DFT results

CePbTl2S4 [P2/m]
functional: r2SCAN shifted to the HSE06 gap+SOC
computed optical absorption onset relative to E_g: 0.39 eV
lowest photon energy with direct absorption coefficient α_dir ≥ 10 μm⁻¹: 2.44 eV
direct optical absorption coefficient α at λ = 589 nm: 7.9 per μm
limiting efficiency of a 0.5-micrometre-thick solar cell based on the direct absorption spectrum: 17.6 %

AgK2Cl2F2 [Cmce]
functional: HSE06
computed minimum direct band gap: 1.96 eV

Ga2V2Nb [C2/m]
functional: r²SCAN
ε″ (interband, 3 eV): 19
ε″ (interband, 5 eV): 10

In4RuLa [Cmcm]
functional: r²SCAN
plasma frequency: 3.77 eV
rms electron group velocity at E_F: 5.38 ×10⁵ m/s
electrical resistivity times electron MFP: 19.9 ×10⁻¹⁶ Ω m²
lowest Drude plasma frequency: 2.95 eV
ħω_p (max): 4.80 eV
ρλ product along the best axis: 11.9 ×10⁻¹⁶ Ω m²

K3Cr(O2)4 [I-42m]
functional: r2SCAN shifted to the HSE06 gap
n(E ⊥ c) at 589 nm: 1.80
real part of the refractive index for E ∥ c at 589 nm: 1.83
lab value: refractive index = 1.774 (powder, at 589 nm, in the basal plane, grain immersion in white light), refractive index = 1.73 (powder, at 589 nm, along c, grain immersion in white light)

AgSb(SO4)2 [R-3]
functional: HSE06
computed minimum direct band gap: 4.91 eV
computed fundamental gap including spin–orbit effects: 4.67 eV
computed smallest direct gap including spin–orbit coupling (SOC): 4.83 eV

Li2TlI2Br [P-4m2]
functional: r2SCAN+rVV10
E(VB) − E(VB−1): 0.22 eV

BaTiO3 (barium titanate) [C222_1]
functional: r2SCAN+SOC
magnitude of the valence-band spin splitting: 0.00 meV
conduction-band spin splitting: 0.00 meV

Heusler SnMnCo2
functional: r²SCAN
shortest Co–Mn bond length: 2.58 Å
shortest Co–Sn bond length: 2.58 Å

PdNiSc2Sb2 [Pm]
functional: HSE06
computed band gap: 0.2 eV

Sc4PdZnGa2 [R-3m]
functional: r²SCAN
ρλ product along the least favorable axis: 21.1 ×10⁻¹⁶ Ω m²

Ag2CO3 [P21/m]
functional: r²SCAN
V_zz(Ag): -10.4 ×10²¹ V/m²
asymmetry parameter of the electric field gradient at Ag: 0.79
V_zz(C): 2.63 ×10²¹ V/m²
asymmetry parameter of the electric field gradient at C: 0.16